Computed values

Compound & Symmetry & System & Method & Remark & Result & measured \\
\hline
MgO & Fm-3m & +0.75% uniaxial strain along [110] & PW91 & - & volume 9.8 Å³/atom & unstrained MgO (Fm-3m): volume = 9.34 Å³/atom (diffraction) \\
SnGeSi$_{2}$O$_{8}$ & C2 & +0.8% uniaxial strain along [100] & PBE+D3(BJ) & - & hole mass (harmonic mean over directions) 2.700 m_e & - \\
AuCu3-type lanthanum tristannide & - & - & DFT (r2SCAN) & - & Poisson's ratio (Hill average) 0.287; longitudinal speed of sound in a polycrystal 3.657 km/s; transverse speed of sound in a polycrystal 1.997 km/s; elastic Debye temperature 219.6 K & Debye temperature = 205 K (calorimetric, experimental value quoted from Bucher et al.) \\
cubic perovskite SrNbO$_{3}$ & Pm-3m & +1% biaxial strain in the (001) plane & LDA+SOC & - & density of states within about 0.2 eV of the Fermi level 0.253 states/eV per atom & - \\
Mo2SeTe3 & P-6m2 & +0.5% biaxial strain in the (0001) plane & PBE0@PBE & - & calculated smallest direct gap 1.610 eV & - \\
Ta$_{3}$FeS$_{6}$ & P6$_{3}$22 & no spin & DFT (PBE) & - & density of states within about 0.4 eV of the Fermi level 0.399 states/eV per atom & - \\
caesium cadmium bromide & Pm-3m & on the lattice of CsPbBr3 & DFT (r2SCAN) & - & bulk modulus 9 GPa & - \\
Al12As9SbP2 & Pm & +2.4% biaxial strain in the (010) plane & GFN1-xTB (tight binding) & - & volume 22.5 Å³/atom & - \\
SnGeSi4O12 & C2 & - & HSE06@PBE & - & calculated smallest direct gap 5.705 eV & - \\
antifluorite beryllium carbide & - & -0.75% uniaxial strain along [111] & DFT (r2SCAN) & - & hole mass (harmonic mean over directions) 0.298 m_e; energy relative to the unstrained cell 0.571 meV/atom; uniaxial stress, positive in tension -3.667 GPa & - \\
rutile niobium dioxide & - & at 8 GPa & revPBE & - & density of states within about 0.2 eV of the Fermi level 0.501 states/eV per atom & - \\
rhenium trioxide & P6$_{3}$22 & -1.5% biaxial strain in the (0001) plane & MACE-MPA-0 (machine-learned potential) & - & volume 11.7 Å³/atom & unstrained ReO3 (Pm-3m): volume = 13.02 Å³/atom (diffraction) \\
Pb2SSe & - & sheet & hybrid DFT (HSE06) & doubtful & electron affinity 2.73 eV & - \\
NiAs-type MgTe & P63/mmc & - & GW (G0W0@PBE) & - & calculated smallest direct gap 2.610 eV & MgTe (F-43m): band gap = 3.6 eV \\
FePtCdPb & P4mm & - & DFT (PBEsol) & - & net moment 0.67 μB/atom & - \\
LaTeCl & P4/nmm & -1.2% uniaxial strain along [110] & PBE0 & - & calculated smallest direct gap 1.758 eV & - \\